First-principles data

## SrPd4F12 [Im-3]
HSE results
calculated direct band gap: 0.49 eV

## RbAgMnCl5 (rubidium silver manganese chloride) [C2/c]
r2SCAN+U+rVV10 results
calculated direct band gap: 0.33 eV

## Sr2NiRuO6 (strontium nickel ruthenium oxide) [P4/mnc]
HSE results
calculated direct band gap: 0.59 eV

## Na6CdF8 (sodium cadmium fluoride) [Fm-3m]
HSE results
calculated direct band gap: 6.84 eV
calculated band gap in the presence of spin-orbit coupling: 6.83 eV

## AuCrSe4 (gold chromium selenide) [P2/m]
HSE results
calculated direct band gap: 1.38 eV
calculated band gap in the presence of spin-orbit coupling: 0.60 eV

## Ag3TiF7 (silver titanium fluoride) [R3m]
HSE results
calculated direct band gap: 3.47 eV
calculated band gap in the presence of spin-orbit coupling: 3.31 eV

## Ba3AlAs3 (barium aluminum arsenide) [Pnma]
HSE results
calculated direct band gap: 1.00 eV
calculated band gap in the presence of spin-orbit coupling: 0.94 eV

## CuV2O6 (copper vanadium oxide) [C2/c]
HSE results
calculated direct band gap: 3.71 eV

## BaSrSnO4 (barium strontium tin oxide) [Cmcm]
HSE results
calculated direct band gap: 4.42 eV
calculated band gap in the presence of spin-orbit coupling: 4.41 eV
calculated minimum direct band gap with spin-orbit coupling: 4.41 eV

## C12H6N18ORb2 [C2/c]
HSE results
calculated direct band gap: 4.68 eV
calculated band gap in the presence of spin-orbit coupling: 4.68 eV

## Ba3Te2F2 [C2/m]
HSE results
calculated direct band gap: 2.89 eV
calculated band gap in the presence of spin-orbit coupling: 2.44 eV
calculated minimum direct band gap with spin-orbit coupling: 2.68 eV

## La2O2Se [P-3m1]
HSE results
calculated direct band gap: 3.63 eV
calculated band gap in the presence of spin-orbit coupling: 3.24 eV
calculated minimum direct band gap with spin-orbit coupling: 3.49 eV

## CsNpBr4 (cesium neptunium bromide) [Cmcm]
HSE results
calculated direct band gap: 3.78 eV

## Sr2YTaO6 (strontium yttrium tantalum oxide) [Fm-3m]
r²SCAN results
calculated direct band gap: 4.06 eV
calculated band gap in the presence of spin-orbit coupling: 3.98 eV
measured: Sr2YTaO6 (P21/c): band gap = 4.7 eV (powder, diffuse reflectance)

## PdAsO4 [C2/c]
HSE results
calculated direct band gap: 1.63 eV

## Na2AgSbCl6 [R3]
HSE results
calculated direct band gap: 3.88 eV
calculated band gap in the presence of spin-orbit coupling: 3.29 eV
calculated minimum direct band gap with spin-orbit coupling: 3.66 eV

## PdTeO3 [C2/m]
HSE results
calculated direct band gap: 2.81 eV
calculated band gap in the presence of spin-orbit coupling: 2.52 eV
calculated minimum direct band gap with spin-orbit coupling: 2.77 eV

## ScAs3S6 [P21/m]
HSE results
calculated direct band gap: 1.26 eV
calculated band gap in the presence of spin-orbit coupling: 1.26 eV

## Cr(Se2O5)(SeO4) [Cc]
HSE results
calculated direct band gap: 1.87 eV

## BaPd(SeO3)2 [C2/c]
HSE results
calculated direct band gap: 3.72 eV
calculated band gap in the presence of spin-orbit coupling: 3.40 eV
measured: band gap = 2.15 eV (powder, diffuse reflectance absorption edge)

## EuZn2P2 (europium zinc phosphide) [P-3m1]
HSE results
calculated direct band gap: 1.27 eV

## RbBiGeS4 [P21/c]
HSE results
calculated direct band gap: 2.71 eV
calculated band gap in the presence of spin-orbit coupling: 2.17 eV
calculated minimum direct band gap with spin-orbit coupling: 2.31 eV
measured: RbBiGeS4 (monoclinic): band gap = 2.23 eV

## KLi3Pa2Se6 [C2/m]
HSE results
calculated direct band gap: 2.09 eV

## Rb2Ir3NbO12 (rubidium iridium niobium oxide) [C2]
HSE results
calculated direct band gap: 0.56 eV